Simulation summary

Formula & Symmetry & Case & Functional & Remark & Result & experimental value \\
\hline
CuCd & Pm-3m & +1.5% biaxial strain in the (001) plane & PBEsol & doubtful & energy relative to the unstrained structure 1.684 meV atom⁻¹ & - \\
Pb$_{2}$S$_{2}$SeZn & Cm, no. 8 & - & PET-OMat-S (machine-learned potential) & doubtful: the cell's symmetry or starting geometry may have kept it from a lower structure; without LO-TO splitting & top zone-centre optical mode 235 cm-1 & - \\
Hf3ZrTiN5 & Imm2 & -1.5% biaxial strain in the (001) plane & PBE & - & calculated band gap 0.00 eV & - \\
O$_{3}$Pb$_{2}$Pd & Immm, no. 71 & - & PBE & without LO-TO splitting & top zone-centre optical mode 550 cm-1 & - \\
Al$_{2}$AsBSb$_{2}$ & Cm, no. 8 & - & PBEsol & - & ρ 4.605 g/cc; mean distance to the closest neighbouring atom 2.287 Å; lattice constant a 13.32 Å; unit cell dimension b 3.979 Å; cell length c 5.765 Å; lattice angle β of the conventional cell 115.3 ° & - \\
Sr2InTaO6 & Fm-3m & - & PBEsol & - & volume per atom 13.6 Å3/atom & volume 13.84 Å³/atom (diffraction) \\
TaMo2N3 & P-6m2 & - & PET-OMat-S (machine-learned potential) & - & B$_{0}$ 351 GPa & - \\
hcp Ag & P63/mmc & - & PET-OMat-S (machine-learned potential) & without LO-TO splitting & top zone-centre optical mode 158 cm-1 & - \\
Cd2GeSiO6 & R3 & - & PBE & - & m$_{e}$* 0.22 m_e & - \\
FeMoNi$_{2}$ & Pmmm, no. 47 & under biaxial strain of +2% in the (001) plane & PBEsol & - & density of electronic states g(E) within roughly 0.4 eV on either side of the Fermi level 1.003 states/eV per atom; largest on-site spin moment 2.279 μB; energy relative to the unstrained structure 13.01 meV atom⁻¹; average of the two in-plane principal stresses (tension taken as positive) 8.922 GPa & - \\
TiSiC2 & P3m1 & - & PBEsol & doubtful & m$_{e}$* 0.77 m_e & - \\
NaAgCl2 & P4/mmm & +0.8% biaxial strain in the (110) plane & PBE & - & volume per atom 23.0 Å3/atom & - \\
cubic double perovskite Ba$_{2}$NbO$_{6}$Y & - & - & HSEsol & - & calculated band gap 4.34 eV & band gap 3.8 eV (powder, diffuse reflectance) \\
S$_{4}$Se$_{4}$VW$_{3}$ & P$\bar{6}$m2, no. 187 & - & PBE+D3(BJ) & - & formation energy per atom -0.75 eV atom⁻¹ & - \\
BaHgO$_{2}$ & R$\bar{3}$m, no. 166 & +2.4% strain along [1$\bar{1}$00], no Poisson relaxation & PBE & - & m$_{e}$* 0.58 m_e & - \\
MnFePtPd & P4mm & - & PBEsol & not the ground state & magnetic moment 1.85 μB/atom & - \\